Calculated properties

formula  space group  functional  result  lab value
C1 Ru3 Th1  Pm3̄m  r2SCAN meta-GGA  phonon-limited resistivity at 300 K along the best direction in r2SCAN 11.53 μΩ cm  -
Nb3 W1  Fm3̄m  r2SCAN meta-GGA  phonon-limited resistivity at 300 K along the best direction in r2SCAN 11.25 μΩ cm; ratio of the highest to the lowest resistivity by direction in r2SCAN 1.00; phonon-limited resistivity at 77 K by Ziman's formula in r2SCAN 1.69 μΩ cm; rise of the phonon-limited resistivity with temperature at 300 K in r2SCAN 0.363 % per K; Drude lifetime of the electrons at 300 K in r2SCAN 5.9 fs; plasma energy in r2SCAN 8.57 eV  -
N5 Ta1 Y4  I4  r2SCAN meta-GGA  phonon-limited resistivity at 300 K along the best direction in r2SCAN 24.75 μΩ cm; ratio of the highest to the lowest resistivity by direction in r2SCAN 1.16; phonon-limited resistivity at 77 K by Ziman's formula in r2SCAN 2.51 μΩ cm; rise of the phonon-limited resistivity with temperature at 300 K in r2SCAN 0.439 % per K; Drude lifetime of the electrons at 300 K in r2SCAN 8.3 fs; plasma energy in r2SCAN 4.66 eV  -
Ho3Ni6Ga2  Im-3m  r2SCAN meta-GGA  phonon-limited resistivity at 300 K along the best direction in r2SCAN 101.88 μΩ cm  -
V2ZnC  P63/mmc  r2SCAN meta-GGA  phonon-limited resistivity at 300 K along the best direction in r2SCAN 56.08 μΩ cm  -
B1 Mg1  R3̄m  r2SCAN meta-GGA  phonon-limited resistivity at 300 K along the best direction in r2SCAN 5.02 μΩ cm  -
CaPdIn2  Cmcm  r2SCAN meta-GGA  phonon-limited resistivity at 300 K along the best direction in r2SCAN 12.01 μΩ cm  -
MnP-type NiSi  Pnma  r2SCAN meta-GGA  phonon-limited resistivity at 300 K along the best direction in r2SCAN 8.71 μΩ cm; ratio of the highest to the lowest resistivity by direction in r2SCAN 1.08; phonon-limited resistivity at 77 K by Ziman's formula in r2SCAN 1.00 μΩ cm; rise of the phonon-limited resistivity with temperature at 300 K in r2SCAN 0.392 % per K; Drude lifetime of the electrons at 300 K in r2SCAN 18.3 fs; plasma energy in r2SCAN 5.41 eV  plasma energy = 3.8 eV (Drude fit to optical constants)
Al6 Pd5  Immm  r2SCAN meta-GGA  phonon-limited resistivity at 300 K along the best direction in r2SCAN 12.01 μΩ cm  -
Ca1 Zn5  P6/mmm  r2SCAN meta-GGA  phonon-limited resistivity at 300 K along the best direction in r2SCAN 9.42 μΩ cm  -
Y5BSe4  I4/m  r2SCAN meta-GGA  phonon-limited resistivity at 300 K along the best direction in r2SCAN 25.66 μΩ cm  -
Al2 Cu3 Ti1  P6₃/mmc  r2SCAN meta-GGA  phonon-limited resistivity at 300 K along the best direction in r2SCAN 29.03 μΩ cm  -
Cu2 Li1 Se2  P3̄m1  r2SCAN meta-GGA  phonon-limited resistivity at 300 K along the best direction in r2SCAN 43.97 μΩ cm  -
Nb1 P1 Se1  Immm  r2SCAN meta-GGA  phonon-limited resistivity at 300 K along the best direction in r2SCAN 44.57 μΩ cm  -
Ag1 In5 La1  P4/mmm  r2SCAN meta-GGA  phonon-limited resistivity at 300 K along the best direction in r2SCAN 20.94 μΩ cm; ratio of the highest to the lowest resistivity by direction in r2SCAN 1.41; phonon-limited resistivity at 77 K by Ziman's formula in r2SCAN 5.15 μΩ cm; rise of the phonon-limited resistivity with temperature at 300 K in r2SCAN 0.341 % per K; Drude lifetime of the electrons at 300 K in r2SCAN 7.1 fs; plasma energy in r2SCAN 5.46 eV  -
C5 Ta2 Zr3  R3̄m  r2SCAN meta-GGA  phonon-limited resistivity at 300 K along the best direction in r2SCAN 22.54 μΩ cm; ratio of the highest to the lowest resistivity by direction in r2SCAN 1.04; phonon-limited resistivity at 77 K by Ziman's formula in r2SCAN 2.45 μΩ cm; rise of the phonon-limited resistivity with temperature at 300 K in r2SCAN 0.455 % per K; Drude lifetime of the electrons at 300 K in r2SCAN 8.0 fs; plasma energy in r2SCAN 5.14 eV  -
C3 Ta2 V2  C2/m  r2SCAN meta-GGA  phonon-limited resistivity at 300 K along the best direction in r2SCAN 23.13 μΩ cm; ratio of the highest to the lowest resistivity by direction in r2SCAN 1.43; phonon-limited resistivity at 77 K by Ziman's formula in r2SCAN 2.57 μΩ cm; rise of the phonon-limited resistivity with temperature at 300 K in r2SCAN 0.438 % per K; Drude lifetime of the electrons at 300 K in r2SCAN 10.5 fs; plasma energy in r2SCAN 4.24 eV  -